Tl$_5$AtF$_8$ (space group I-4) was studied in r2SCAN meta-GGA, where its volume equals 21 Å³/atom.

Ba3WO6 (space group R-3) was studied in r2SCAN meta-GGA, where its hole effective mass in the ab plane equals 7.5 m_e and its c-axis hole effective mass equals 11 m_e.

Within r2SCAN meta-GGA, Ba3Zn2Ga3 (space group Cmcm) is found to have an absorption cross section per particle volume (C$_{abs}$/V) for a small sphere immersed in water, 400 to 700 nm of 15 μm²/μm³ and an absorption cross section per particle volume (C$_{abs}$/V) for a small sphere immersed in water, 700 to 1350 nm of 6.3 μm²/μm³.

As measured, C5H16N2O11S2U (P-1) has a volume of 8.99 Å³/atom (150 K, diffraction). Within r2SCAN+rVV10, C$_5$H$_{16}$N$_2$O$_{11}$S$_2$U (space group P-1) is found to have a volume of 9 Å³/atom.

Within r2SCAN meta-GGA, Ca$_8$Pd$_2$Sb (space group C2/m) is found to have a calculated energy gap including spin-orbit interaction of 0.00 eV.

Within r2SCAN meta-GGA, Mg$_2$Ga$_8$Al (space group P4/mmm) is found to have a DOS at the Fermi level of 0.35 per eV per atom.

Within r2SCAN+rVV10, AgBiSe3 (space group Cmcm) is found to have an Ag 4d electron count per atom (filled states) of 9.8, a centre of gravity of the occupied Ag 4d states with respect to the Fermi energy of -3.99 eV, a Bi 6s electron count per atom (filled states) of 2.0, a centre of gravity of the occupied Bi 6s states with respect to the Fermi energy of -10.80 eV, a Bi 6p electron count per atom (filled states) of 2.4 and a Se 4p electron count per atom (filled states) of 4.4.

W$_2$Pd$_3$Pt (space group Pmm2) was studied in r2SCAN meta-GGA, where its average Bader charge of W equals 0.98 e, its average Bader charge of Pd equals -0.41 e and its average Bader charge of Pt equals -0.73 e.